ScCuOS (space group No. 166) / HSE06 hybrid DFT / computed band gap 2.3 eV
tetragonal scheelite BiVO4 (space group I41/a) / SG4 / volume 13 Å³ per atom [experiment: BiVO4 (Pbcn): volume 13.51 Å³/atom (diffraction)]